First-principles data

At the r2SCAN meta-GGA level, Na2LiBiO4 (sodium lithium bismuth oxide) in P2/c shows a density of 5.65 g/cm³, an energy relative to competing phases of 5 meV atom⁻¹ and a cohesive energy Ec of 3.74 eV atom⁻¹. At the the Bethe-Salpeter equation (on r2SCAN's bands) level, HfP2S7 in C2 shows a BSE binding energy of the lowest singlet exciton of 0.502 eV, an E(first bright exciton) − E(S1) of 0.000 meV, a first bright exciton's total oscillator strength of 0.19 per nm³, a f_osc (first bright exciton, optimal polarization) of 0.6 per nm³ and a singlet–triplet energy gap ΔEST of 76.7 meV. According to r2SCAN meta-GGA, VMoN2 in P63/mmc has a magnetization M of 0.00 μB/atom. At the linear response in PBEsol level, intermetallic ScHfBeAl3 in R-3m shows a total EPC strength of 0.36. According to HSE06 hybrid DFT, Ag2ZrBr6 (silver zirconium bromide) in R-3 has a calculated bandgap of 2.94 eV. As measured, BN (hexagonal layered (hBN), P63/mmc) has a size of the birefringence of 0.9 (single crystal, at 250 nm, optically negative, imaging spectroscopic ellipsometry). As measured, BN (zincblende, F-43m) has a refractive index of 2.117 (nominally at 540-590 nm). At the r2SCAN, of the electrons alone level, BN in Cmme shows a birefringence of 0.558 and a refraction index of 2.001. According to r2SCAN+U, LiCo3O4 in Cmmm has a magnetization M of 0.50 μB/atom. According to HSE06 hybrid DFT, La2Si6O15 in R-3c has a calculated minimum vertical gap between the valence and conduction bands of 6.95 eV. At the r2SCAN+rVV10, for the best-conducting or the mean polarisation level, AgTi3S6 (silver titanium sulfide) in R-3 shows a lowest plasmon resonance energy (max-conductivity or avg. polarization) of 0.69 eV. According to r2SCAN+rVV10, CdTlSb (cadmium thallium antimonide) in P63/mmc has a density of 8.09 g/cm³, an energy relative to competing phases of 61 meV atom⁻¹, a cohesive energy Ec of 2.20 eV atom⁻¹ and a D(EF) of 0.025 per eV per atom. According to HSE06 hybrid DFT, T′-PdLa2O4 has a calculated bandgap of 0.57 eV. According to a model fitted to full electron-phonon transport (PBEsol, on bands fitted to HSE06's), RbInTe2 (rubidium indium telluride) in I4/mcm (carriers: electrons) has a maximum n-type power factor (direction-averaged, from a model fitted to full matrix elements) of 5.1 μW/(cm K²).